PBEsol gives orthorhombic TiNbGe₂ [Cmmm] an a-axis lattice constant of 3.601 Å, a unit-cell edge length b of 4.696 Å, a cell length c of 7.588 Å, a mass density of 7.402 g/cm³, an avg. NN distance r_NN of 2.596 Å and a shortest center-to-vertex distance in the Ti coordination polyhedron of 2.577 Å.

PBEsol gives Magnéli phase V5O9 [P-1] (+2.4% biaxial strain in the (001) plane) a density of states within about 0.4 eV of the Fermi energy of 0.560 states/eV per atom, a spin polarization P close to the Fermi level of 82.47 %, a highest spin moment of any atom of 1.221 μ_B, an E_strained − E_unstrained of 12.39 meV/atom and a ⟨σ_∥⟩ (tension positive) of 8.451 GPa.

GFN1-xTB (tight binding) gives zinc blende gallium(III) arsenide (+4.5% uniaxial strain parallel to [110]) an E_strained − E_unstrained of 10.37 meV/atom and a uniaxial stress (+ tensile, − compressive) of 2.988 GPa.

PET-OMat-S (machine-learned potential) gives orthorhombic YScIn₂N₄ [Fmmm] (-1.5% uniaxial strain parallel to [010]) a cell volume per atom of 13 Å^3/atom.

SevenNet-l3i5 (machine-learned potential) gives tetragonal PZT 50/50 [P4/mmm] a bulk modulus K of 163 GPa. Experimentally, PbZr0.5Ti0.5O3 (alloy) has a bulk modulus of 76 GPa (ceramic, sample possibly porous).

PBE gives trigonal In₄N₃Sb [P3m1] an E_form of 0.2 eV per atom.

PBEsol predicts that a sheet of SnO (-1% uniaxial strain along a shortest lattice vector) has an E_strained − E_unstrained of -0.064 meV/atom and a uniaxial stress as force per unit width (positive for tension) of 0.061 N/m.

r²SCAN gives monoclinic Sn₂Ge₂SeTe₃ [Cm] (-0.8% uniaxial strain parallel to [001]) (remark: doubtful) an effective mass of electrons of 0.29 m_0.

LDA predicts that tetragonal Si₂C₃ [I-4m2] (-1.2% uniaxial strain parallel to [001]) has a cell volume per atom of 9 Å^3/atom.

EAM (force field) predicts that orthorhombic TiW [Cmmm] (biaxial ε_∥ = +1%, (001) plane) has a cell volume per atom of 17 Å^3/atom.

PBEsol predicts that monoclinic In₂GaAlS₆ [Cm] has an effective mass of electrons of 0.17 m_0.

CHGNet 0.3.0+D3(BJ) (machine-learned potential) gives Bi2Se3 [Pnma] (-1% biaxial strain in the (100) plane) an E_strained − E_unstrained of 0.484 meV/atom and a ⟨σ_∥⟩ (tension positive) of -0.281 GPa.

PBE predicts that trigonal PbSi₂CGe₂ [P3m1] (at the lattice parameters of HfSi₂CGe₂) has an avg. NN distance r_NN of 2.181 Å and a ⟨d_NN⟩ (Pb site, 10-fold coordination) of 3.104 Å.

PBEsol gives Hf3Ti2N5 [R-3m] (-1.5% biaxial strain in the (0001) plane) a density of states within about 0.2 eV of the Fermi energy of 0.332 states/eV per atom, an E_strained − E_unstrained of 7.982 meV/atom and a ⟨σ_∥⟩ (tension positive) of -7.947 GPa.

r2SCAN+SOC predicts that orthorhombic zinc germanium nitride [Ima2] (remark: doubtful: it includes the strain energy of another functional's geometry) has an E_form of 0.1 eV per atom.

GFN1-xTB (tight binding) gives cubic Pb₄TeSe₃ [Pm-3m] (remark: without LO-TO splitting) a highest Γ-point phonon frequency of 111 1/cm.

LDA predicts that tetragonal GeSb₂Se₄ [I-4m2] has an E_form of -0.1 eV per atom.

PBE gives hexagonal silicon dioxide [P6₂22] (biaxial ε_∥ = +2%, (0001) plane) a calculated minimum direct band gap of 5.752 eV. As measured, unstrained SiO2 (P42/mnm) has an optical gap of 8.75 eV (single crystal, 290 K, optical absorption threshold).

MACE-MPA-0 (machine-learned potential) predicts that orthorhombic ScSbTe₃ [Immm] (at a pressure of 4 GPa) has a cell volume per atom of 28 Å^3/atom.

PBEsol gives Ni4Bi3Sb [P-6m2] (+3% uniaxial strain along [1-100]) an a-axis lattice constant of 4.133 Å, a cell length c of 10.23 Å, a mass density of 11.01 g/cm³, an avg. NN distance r_NN of 2.599 Å, a shortest center-to-vertex distance in the Sb coordination polyhedron of 2.649 Å and a longest Sb bond length in the first coordination shell of 2.685 Å.

r²SCAN gives beta-HgS [F-43m] a cell volume per atom of 26 Å^3/atom. As measured, HgS (F-43m) has a volume of 25.05 Å³/atom (diffraction).

PBEsol gives monoclinic In₂Al₄P₃As₃ [Cm] a calculated band gap of 1.4 eV.

PBE predicts that tetragonal AgCuAu [I4mm] has an E_form of 0.0 eV per atom.

WC predicts that Ag2Cu7Sn2Bi [P3m1] has a density of states within about 0.4 eV of the Fermi energy of 0.226 states/eV per atom.

rev-vdW-DF2 predicts that orthorhombic InB₇N₈ [Cmm2] (at a pressure of 8 GPa) has an a-axis lattice constant of 5.304 Å, a unit-cell edge length b of 11.39 Å, a cell length c of 4.559 Å, a mass density of 3.648 g/cm³, an avg. NN distance r_NN of 1.487 Å and a shortest center-to-vertex distance in the B coordination polyhedron of 1.365 Å.

PBE0 predicts that tetragonal lead titanium oxide ((100) biaxial strain, ε_∥ = +1.5%, ε_⊥ = 0) has a calculated band gap of 3.7 eV.

PBEsol gives orthorhombic ScInN₂ [Pmn2₁] (+0.8% uniaxial strain parallel to [001]) a softest optical mode frequency at q = 0 (negative if unstable) of 95.89 1/cm, a mean electronic dielectric constant ε_∞ of 6.988 and a polarization-averaged long-wavelength refractive index of 2.643.

r²SCAN gives L12 trinickel aluminide a total magnetic moment per atom of 0.2 μB/atom. Experiment gives Ni3Al (Pm-3m) a saturation moment per atom of 0.0563 μB (magnetization measurement).

PBEsol gives SrAs2O6 [P-31m] an effective mass of electrons of 0.45 m_0.

PBE0@PBE predicts that tetragonal AlGaB₂As₄ [P-42m] has a calculated minimum direct band gap of 1.970 eV.

vdW-DF-C09 gives trigonal NbVC [P3m1] an E_form of -0.5 eV per atom.

r²SCAN predicts that monoclinic TaNbN₂ [Cm] (biaxial ε_∥ = -3%, (010) plane) has an a-axis lattice constant of 16.38 Å, a unit-cell edge length b of 3.367 Å, a cell length c of 5.513 Å, a mass density of 9.891 g/cm³, an avg. NN distance r_NN of 2.043 Å and a shortest center-to-vertex distance in the Nb coordination polyhedron of 2.024 Å.